Calculated properties

When HfO5W (Pm) ((001) in-plane biaxial strain of -2%) is calculated with DFT-PBE, the atomic volume is 13.6 A^3/atom.

When BN2Sb (P-3m1) is calculated with DFT (LDA), the atomic volume is 13.7 A^3/atom.

We ran PBE+D3(BJ) on ordered In0.375Ga0.5Al0.125Se (P3m1) and found that its atomic volume is 26.2 A^3/atom.

When PbSe (Cmcm) is calculated with DFT (LDA), the E_form is -0.48 eV per atom. In experiments on PbSe (Fm-3m), the formation enthalpy is -99.6 kJ/mol, or -0.516 eV/atom.

We ran DFT-PBEsol on ordered Mg0.5Zn0.5SnO3 (R3) ((0001) plane strained biaxially by +1.5%, remaining dimensions unchanged) and found that its total energy per atom referenced to zero strain is 6.520 meV/atom and its average in-plane stress (σxx + σyy)/2 (tensile > 0) is 5.946 GPa.

When K2CoTiO4 (Pmm2) (at 12 GPa) is calculated with DFT-PBEsol (remark: doubtful), the density of states N(E) averaged over approximately EF ± 0.2 eV is 0.153 states/eV per atom, the spin polarization near EF is 0.72 % and the largest single-site spin moment (m_max) is 0.239 μ_B.

When Ba2FeNbO6 (P4/mmm) ((110) in-plane biaxial strain of +1.6%) is calculated with AM05, the magnetic moment per atom is 0.41 Bohr magnetons per atom.

We ran DFT (LDA) on WSSe (R3m) and found that its polycrystalline shear modulus in the Voigt-Reuss-Hill approximation is 49.45 GPa, its modulus of elasticity (Hill average) is 118.6 GPa, its elastic stiffness coefficient c11 is 237.7 GPa, its elastic stiffness coefficient c12 is 50.48 GPa and its elastic stiffness coefficient c13 is 20.46 GPa.

We ran DFT-PBEsol on wüstite (FeO) ((001) in-plane biaxial strain of +0.5%) and found that its calculated density is 6.191 g/cc, its mean NN distance is 2.114 angstrom, its shortest O–X distance (X in the first shell) is 2.114 angstrom, its distance from O to its farthest first-shell neighbor is 2.135 angstrom and its (001) out-of-plane strain is -0.505 %. Measurements on unstrained FeO (cubic, Fm-3m) find a density of 5700 kg/m³ (298 K).

When ordered KTa0.5Nb0.5S3 (P4/mmm) is calculated with WC (remark: doubtful), the density of states N(E) averaged over approximately EF ± 0.2 eV is 0.354 states/eV per atom.

When CdMgS3Zn (P3m1) is calculated with MACE-MPA-0 (machine-learned potential), the lowest q = 0 optical phonon frequency ν_opt (minus sign if imaginary) is 49.19 1/cm.

When ScGaN2 (P4/mmm) (on the lattice of ScAlN2) is calculated with DFT-HSE06, the calculated minimum direct band gap is 1.977 eV.

We ran DFT (LDA) on CaF2-type NiSi2 (at a pressure of 12 GPa) and found that its density of states N(E) averaged over approximately EF ± 0.2 eV is 0.289 states/eV per atom and its Fermi velocity averaged over the Fermi surface is 6.509 10⁵ m/s.

When ordered Hf0.5Zr0.5S1.5Se0.5 (P3m1) (uniaxial strain ε = -1% along [0001]) is calculated with PBE+D3(BJ), the lowest q = 0 optical phonon frequency ν_opt (minus sign if imaginary) is 29.77 1/cm.

When Ag2S (Pn-3m) is calculated with DFT-r2SCAN, the electron effective mass is 0.36 mₑ. Experimentally, Ag2S (P21/c) has an electron mass of 0.2 m_e (300 K).

We ran DFT-PBEsol on Al4CoNd (Pmma) and found that its E_form is -0.53 eV per atom.

When a sheet of CaI2 is calculated with DFT-PBE, the ionization potential is 6.74 eV.

When TaWRh3Co3 (P-4m2) is calculated with DFT-PBE, the density of states N(E) averaged over approximately EF ± 0.2 eV is 0.794 states/eV per atom, the spin polarization near EF is 10.06 % and the largest single-site spin moment (m_max) is 0.275 μ_B.

When Pb2HfSnO6 (I4/m) is calculated with DFT-PBEsol, the cell parameter a is 5.728 angstrom, the unit-cell edge length c is 8.255 angstrom, the calculated density is 9.902 g/cc, the mean NN distance is 2.176 angstrom, the shortest Pb–X distance (X in the first shell) is 2.632 angstrom and the distance from Pb to its farthest first-shell neighbor is 3.178 angstrom.

We ran MACE-MPA-0 (machine-learned potential) on C2SiTi (P3m1) and found that its elastic stiffness coefficient c44 is 52.74 GPa, its VRH Poisson's ratio is 0.313, its polycrystalline longitudinal elastic wave velocity vl is 8.776 km/s, its transverse wave speed cT in a polycrystalline solid is 4.578 km/s and its Debye temperature derived from elastic moduli is 667.9 K.

We ran Stillinger-Weber (force field) on 15R-ZnS (R3m) (at 12 GPa) and found that its atomic volume is 18.2 A^3/atom. In experiments on ZnS (15-layer polytype, R3m) at ambient pressure, the volume is 19.85 Å³/atom (diffraction).

We ran WC on AlB2 (P6/mmm) ((10-10) in-plane biaxial strain of +0.75%) and found that its lowest q = 0 optical phonon frequency ν_opt (minus sign if imaginary) is 287.1 1/cm.

When ordered Si2.5Ge0.5N4 (Cc) (applied [001]–[010] shear of +4.5%) is calculated with DFT-r2SCAN, the electron effective mass is 0.48 mₑ.

We ran DFT-PBEsol on antiperovskite Ca3OSn (Pm-3m) and found that its calculated density is 3.890 g/cc, its mean NN distance is 2.585 angstrom, its cell parameter a is 4.774 angstrom and its ⟨d⟩ from the Ca site to its 2 NNs is 2.387 angstrom. Measurements on it find a = 4.827 Å (single crystal, 295 K, single-crystal X-ray diffraction).